DFT results

compound	space group	case	measured	functional	remark	result
HfZr3CN3	Pm-3m	-	-	r2SCAN	-	bulk modulus 263 GPa
GaSnSb	#164	-	-	PBEsol	-	formation energy -0.02 eV/atom
K₃In₂I₅	#12	-	-	PET-MAD-S 1.6 (machine-learned potential)	without LO-TO splitting	highest zone-center phonon 120 cm-1
beta-lithium aluminide	-	-	-	PBEsol	-	volume 15.8 Å³/atom
kesterite AgCuZnSnSe₄	-	-	-	PBEsol	-	volume 24.1 Å³/atom
InSb₂Se	#2	-	-	PBEsol	doubtful	lattice constant b 7.146 Å
Tl₄As₃Bi	#215	-	-	LAK	-	volume 35.8 Å³/atom
Na₂MnSnI₆	#146	-	-	PET-OMat-S (machine-learned potential)	-	elastic constant C44 8.01 GPa; Poisson's ratio (Hill average) 0.329; longitudinal speed of sound in a polycrystal 2.526 km/s; transverse speed of sound in a polycrystal 1.276 km/s; elastic Debye temperature 126.4 K
Au2CdGeTe4	I-4	-	-	r2SCAN	-	density of states within about 0.4 eV of the Fermi level 0.141 states/eV per atom; highest zone-centre vibration of the computed cell 203.2 cm⁻¹
LaScGe₂	#38	-	-	r2SCAN	-	density 5.819 g/cm³; mean distance to the nearest neighbour 2.812 Å; lattice constant a 3.973 Å; lattice constant b 4.323 Å; lattice constant c 10.94 Å; mean distance from the La site to its 7 nearest neighbours 3.098 Å
ordered CsRbAuAs₀.₅P₀.₅	#6	-	-	LDA	-	volume 30.5 Å³/atom
CaY2Cu2Au	I4mm	on the lattice of CaY2Pt2Au	-	r2SCAN	without LO-TO splitting	highest zone-center phonon 204 cm-1
NiRh3Si8	Pm-3m	-	-	PBEsol	-	formation energy -0.56 eV/atom
rutile NbO2	P42/mnm	at 2.5 GPa	-	PBEsol	-	density of states within about 0.2 eV of the Fermi level 0.490 states/eV per atom
TaNbTi	Imma	on the lattice of TaNbMn	-	HSE06	doubtful: it relaxed to a cell whose proportions differ from the given one's by over 8%	density of states within about 0.2 eV of the Fermi level 1.102 states/eV per atom
TiNbB4	Pmma	2 + 2 superlattice	-	HSE06	-	volume 8.8 Å³/atom
LiRuBr₆	#148	-	-	r2SCAN	not the ground state	formation energy -0.75 eV/atom
zinc fluorotitanate	#225	-	-	r²SCAN+D3(BJ)	doubtful	electron effective mass 7.52 m_e
ZnCrF₆	#148	-	-	HSE06	-	lattice constant a 5.174 Å; lattice constant c 13.32 Å; density 3.733 g/cm³; mean distance to the nearest neighbour 1.844 Å; shortest distance from F to its first shell of neighbours 1.817 Å; longest distance from F to its first shell of neighbours 2.032 Å
CsRbPdH2	R3m	-	-	HSE06	-	volume 31.5 Å³/atom
Cs3InCl6	R-3	-	-	BLYP	-	bulk modulus 11 GPa
Ga2SbAs	Cm	-	-	PBEsol	-	volume 25.5 Å³/atom
Ag2IrNiCu2Al2	P-4m2	-	-	LDA	doubtful: it includes the strain energy of another functional's geometry	formation energy -0.14 eV/atom
OsPdAs	#216	-	-	PBEsol+SOC	-	density of states within about 0.2 eV of the Fermi level 0.455 states/eV per atom
PbSi₄C	#44	-	-	r2SCAN	-	density of states within about 0.2 eV of the Fermi level 0.253 states/eV per atom
TiTe2	P63mc	-	TiTe2 (P-3m1): band gap = 0 eV (metallic, no gap)	rVV10	-	calculated band gap 0.00 eV
MoRuIrO₆	#156	-0.5% biaxial strain in the (0001) plane	-	PET-OMat-S (machine-learned potential)	-	energy relative to the unstrained cell 0.651 meV/atom; mean in-plane stress, positive in tension -2.090 GPa
Mg2Co3As	R-3m	-	-	r2SCAN	-	volume 13.4 Å³/atom
rock-salt scandium monosulphide	#225	-1.5% uniaxial strain along [001]	unstrained ScS (Fm-3m): band gap = 0 eV (a metal, no gap)	HSE06	-	calculated band gap 0.00 eV
SrPbBr₂Cl₂	#115	-	-	r2SCAN	-	highest zone-centre vibration of the computed cell 165.6 cm⁻¹
NaIrSe₂	#166	-	-	LDA	-	formation energy -0.59 eV/atom
ordered AlP₀.₈Sb₀.₂	#8	-	-	HSE06	-	calculated smallest direct gap 1.421 eV